{"formula": "AgCuCl2", "sg": "R-3m", "xc": "r²SCAN", "net magnetic moment [μB per atom]": 0.00}
{"formula": "KNiFeF₆", "sg": "P4₂/mmc, no. 131", "xc": "GGA-PBE", "net magnetic moment [μB per atom]": 0.00}
{"formula": "Sc₄AsP₂", "sg": "R3̄m, no. 166", "xc": "r²SCAN", "net magnetic moment [μB per atom]": 0.00}
{"formula": "NaMgCoF5", "sg": "Cm", "xc": "GGA-PBE", "net magnetic moment [μB per atom]": 0.00}
{"formula": "NiTcF₆", "sg": "Pn3̄, no. 201", "xc": "r²SCAN+U", "net magnetic moment [μB per atom]": 0.12}
{"formula": "half-Heusler ScNiBi", "xc": "r²SCAN+rVV10", "net magnetic moment [μB per atom]": 0.00}
{"formula": "Na2CuAlP2", "sg": "Ibam", "xc": "vdW-DF3-opt2", "net magnetic moment [μB per atom]": 0.00}
{"formula": "Ba₂MnSbO₆", "sg": "I4/mmm, no. 139", "xc": "GGA-PBE", "net magnetic moment [μB per atom]": 0.40}
{"formula": "HfNiP", "sg": "P6̄m2, no. 187", "xc": "r²SCAN", "net magnetic moment [μB per atom]": 0.00}
{"formula": "NiOsP", "sg": "Pnma, no. 62", "xc": "r²SCAN", "net magnetic moment [μB per atom]": 0.00}
{"formula": "Li2NiSi3", "sg": "P63/mmc", "xc": "r²SCAN", "net magnetic moment [μB per atom]": 0.00}
{"formula": "Fe11Co3Ir2", "sg": "Pm-3m", "xc": "r²SCAN", "net magnetic moment [μB per atom]": 2.37}
{"formula": "K₂NaSbS₃", "sg": "Cc, no. 9", "xc": "r²SCAN", "net magnetic moment [μB per atom]": 0.00}
{"formula": "hexagonal Nb₅Ge₃", "xc": "r²SCAN", "net magnetic moment [μB per atom]": 0.00}
{"formula": "Ba₇Rh₂O₁₁", "sg": "I4/mmm, no. 139", "xc": "r²SCAN", "remark": "the magnetic order is undecided", "net magnetic moment [μB per atom]": 0.00}
{"formula": "Mg₃Co₄Ge₄", "sg": "I4/mmm, no. 139", "xc": "r²SCAN", "net magnetic moment [μB per atom]": 0.00}
{"formula": "Na₃Sc₃Zr₂Se₁₀", "sg": "Cm, no. 8", "xc": "r²SCAN+rVV10", "net magnetic moment [μB per atom]": 0.00}
{"formula": "CaYRu₄", "sg": "P6₃mc, no. 186", "xc": "GGA-PBE", "net magnetic moment [μB per atom]": 0.00}
{"formula": "ordered UAs₀.₅P₀.₅", "sg": "R3̄m, no. 166", "xc": "r²SCAN+rVV10", "net magnetic moment [μB per atom]": 0.00}
{"formula": "LaLuF₆", "sg": "C2/m, no. 12", "xc": "r²SCAN", "net magnetic moment [μB per atom]": 0.00}
{"formula": "BrF₅", "sg": "I4, no. 79", "xc": "r²SCAN", "net magnetic moment [μB per atom]": 0.00}
{"formula": "CeMg₈Ni", "sg": "Immm, no. 71", "xc": "r²SCAN", "net magnetic moment [μB per atom]": 0.10}
{"formula": "Sc3Ti3Al2Ge2", "sg": "P21/m", "xc": "GGA-PBE", "net magnetic moment [μB per atom]": 0.00}
{"formula": "BaMn₂Ni₂As₃", "sg": "P4̄m2, no. 115", "xc": "r²SCAN", "net magnetic moment [μB per atom]": 0.88}
{"formula": "CuBS₂", "sg": "I4̄2d, no. 122", "xc": "HSEsol", "net magnetic moment [μB per atom]": 0.00}
{"formula": "CrVO₃", "sg": "R3c, no. 161", "xc": "r²SCAN+U", "remark": "the magnetic order is undecided", "net magnetic moment [μB per atom]": 0.00}
{"formula": "Na2PtBe", "sg": "P63/mmc", "xc": "r²SCAN+rVV10", "net magnetic moment [μB per atom]": 0.00}
{"formula": "Cs2CrCl5", "sg": "P4/mmm", "xc": "r²SCAN+U", "net magnetic moment [μB per atom]": 0.00}
{"formula": "Sc₂Zr₃N₆", "sg": "C2/m, no. 12", "xc": "r²SCAN", "net magnetic moment [μB per atom]": 0.00}
{"formula": "KAg₄Br₅", "sg": "I4̄, no. 82", "xc": "r²SCAN", "net magnetic moment [μB per atom]": 0.00}
{"formula": "Ba₂LaNiO₅", "sg": "Ima2, no. 46", "xc": "r²SCAN", "net magnetic moment [μB per atom]": 0.00}
{"formula": "MnRuAs", "sg": "Pnma", "experiment": "MnRuAs (P-62m): saturation moment per atom = 1.32 μB (powder, saturation magnetization)", "xc": "r²SCAN", "net magnetic moment [μB per atom]": 0.00}